| Compound | Symmetry | Case | observed | Method | Result |
|---|---|---|---|---|---|
| cadmium telluride CdTe | - | - | formation enthalpy = -100.5 kJ/mol (zincblende, 298.15 K) | revTPSS | formation energy from the elements -0.36 eV per atom |
| B6P | R-3m | - | Debye temperature = 1160 K (boron carbide type, from elastic constants, sound velocities) | HSEsol | Debye temperature (Θ_D) 1403 K |
| calcite CaCO3 | R-3c | - | electronic permittivity = 2.17 (along c, infrared reflectance) | HSEsol | electronic part of the relative permittivity (ε_el) 2.57 |
| monoclinic GeP | C2/m | - | volume = 20.75 Å³/atom (90 K, diffraction) | r2SCAN-L | mean atomic volume 22.6 Å³/atom |
| antiperovskite Ni3MgC | - | - | a = 3.812 Å (powder) | vdW-DF2 | lattice parameter a 3.902 Å |
| B20 CoSi | P213 | - | C44 = 115.9 GPa (single crystal, 300 K) | revPBE | C33 353 GPa; C44 117 GPa; C66 117 GPa |
| europium iridium silicide EuIr2Si2 | I4/mmm | - | - | rev-vdW-DF2 | Eu spin magnetic moment m_s 6.60 μB |
| copper iron sulfide CuFeS2 | I-42d | single point on the r2SCAN geometry | band gap = 0.53 eV (chalcopyrite) | HSE06 | calculated electronic band gap 1.58 eV |
| BeAl2O4 | Pnma | - | volume = 8.14 Å³/atom (diffraction) | PBE+D3 | mean atomic volume 8.2 Å³/atom |
| double perovskite NbGdBa2O6 | I4/m | - | - | r2SCAN+D4 | formation energy from the elements -3.40 eV per atom |
| zinc-blende BP | - | - | formation enthalpy = -115.5 kJ/mol (cubic, 298 K) | r2SCAN-L | formation energy from the elements -0.46 eV per atom |
| GdFeO3-type ZrBaS3 | - | lattice parameters and atomic positions from r2SCAN+rVV10 | band gap = 1.94 eV (powder) | PBE0 | calculated lowest direct bandgap 2.46 eV |